DFT results

Task: estimate the r2SCAN result for tetragonal Sc₂RuPd (space group P4/mmm) (remark: without LO-TO splitting).
Answer: ω_max(Γ) 326 1/cm

Task: estimate the r2SCAN+rVV10 result for orthorhombic Al₄CS₄ (space group Cmc2₁).
Answer: formation enthalpy -0.98 eV atom⁻¹

Q: What does DD-r2SCANH give for powellite (calcium molybdate)?
A: The calculated lowest direct bandgap is 6.091 eV.
Measurements on it find a band gap of 3.79 eV (tetragonal scheelite, powder, UV-vis diffuse reflectance).

Q: What does PBEsol give for monoclinic Cu₂HgIn₂Se₅ (space group Cm)?
A: The formation enthalpy is -0.36 eV atom⁻¹.